Computed values

Crystal; Space group; Case; Method; Remark; Result; measured
PbNb2; I4/mmm; -; hybrid DFT (HSE06); -; volume 19.6 Å³ per atom; -
monocalcium gallate (CaGa2O4); Fd-3m; -; DFT (LDA); -; "elastic constant C44 77.16 GPa; Poisson's ratio (Hill average) 0.386"; -
CdPbS2; R-3m; -; DFT-PBEsol; -; lowest optical phonon at the zone centre (negative if imaginary) 66.78 cm⁻¹; -
Ag2ZnGeS2Te2; Fmm2; -; r²SCAN0+SOC; -; volume 25.7 Å³ per atom; -
cadmium diarsenide (CdAs2); P-3m1; -; hybrid DFT (HSE06); -; volume 22.3 Å³ per atom; -
wurtzite boron monophosphide; -; -0.8% uniaxial strain along [0001]; DFT-PBEsol; without LO-TO splitting; highest zone-center phonon frequency 809 cm⁻¹; unstrained BP (zinc blende, F-43m): highest zone-centre phonon 794 cm⁻¹ (300 K, Raman scattering)
GaCu5; Cmmm; -; MACE-MPA-0 (machine-learned potential); without LO-TO splitting; highest zone-center phonon frequency 218 cm⁻¹; -
InCoPt2; P4/mmm; -; DFT-PBEsol; without LO-TO splitting; highest zone-center phonon frequency 206 cm⁻¹; -
orthorhombic caesium lead bromide; -; +1.6% uniaxial strain along [010], other dimensions held; DD-r²SCANH; -; computed band gap 4.73 eV; -
ordered Ta0.5Nb0.5Co3Al2; I4/mmm; -2.25% biaxial strain in the (001) plane, other dimensions held; HSEsol; -; computed band gap 0.00 eV; -
ZnCo2ZrHf; Imm2; +2.25% uniaxial strain along [010], other dimensions held; HSE12s; -; "density of states within about 0.2 eV of the Fermi level 0.568 states/eV per atom; energy relative to the unstrained cell 6.287 meV/atom; uniaxial stress, positive in tension 5.714 GPa"; -
In5GaSb6; P31m; -; DFT (LDA); -; computed band gap 0.00 eV; -
Mg2PN3; Cmc21; -; r²SCAN+D3(BJ); -; static dielectric constant 9.1; -
Zn2Be3Se5; R3m; on the lattice of Be3Zn2S5; DFT (r2SCAN); -; static dielectric constant 7.5; -
InLa2Ge; P4/mmm; -; DFT (r2SCAN); -; formation energy -0.73 eV per atom; -
LaTiO; P4/nmm; -; DFT (LDA); -; "density of states within about 0.2 eV of the Fermi level 1.444 states/eV per atom; largest spin moment on one atom 0.000 μB"; -
PtZrHfSe6; P3m1; -; HSEsol; -; computed band gap 0.54 eV; -
cubic cadmium monosulfide; F-43m; -; DFT (r2SCAN); -; volume 25.5 Å³ per atom; volume 24.81 Å³/atom (diffraction)
Ag2CdSnS2Se2; Fmm2; -; DFT-PBEsol; -; volume 25.4 Å³ per atom; -
cubic calcium zirconium trioxide; Pm-3m; -; DFT (r2SCAN); without LO-TO splitting; highest zone-center phonon frequency 609 cm⁻¹; -
GaNiPt2; P4/mmm; +6.75% shear strain between [001] and [100]; DFT (r2SCAN); -; lowest optical phonon at the zone centre (negative if imaginary) 61.08 cm⁻¹; -
TaSn2S3Te3; P3m1; -; rVV10; -; formation energy -0.34 eV per atom; -
ZrPt2S4Te2; P3m1; -; hybrid DFT (HSE06); -; computed band gap 0.00 eV; -
yttrium orthoniobate (YNbO4); P2/c; -2.4% uniaxial strain along [100]; DFT-PBEsol; -; volume 11.9 Å³ per atom; unstrained YNbO4 (C2/c): volume 12.22 Å³/atom (diffraction)